{"compound": "ε-ditungsten carbide", "system": "-1.2% (10-10) biaxial strain", "method": "r²SCAN", "mean atomic volume [Å³ per atom]": 12}
{"compound": "Ba2 O6 Sn1 Zr1", "space_group": "No. 123", "system": "-1.5% [001] uniaxial strain", "method": "LDA", "conduction-band effective mass [mₑ]": 0.32}
{"compound": "chalcopyrite silver gallium sulfide", "space_group": "No. 122", "experiment": "bulk modulus 72.2 GPa (average of published measurements)", "method": "LDA", "incompressibility [GPa]": 79}
{"compound": "Au1 Cu1 O1", "space_group": "No. 67", "system": "at a pressure of 6 GPa", "method": "revPBE", "remark": "doubtful: so small a gap may close between the k-points", "computed energy gap [eV]": 0.1}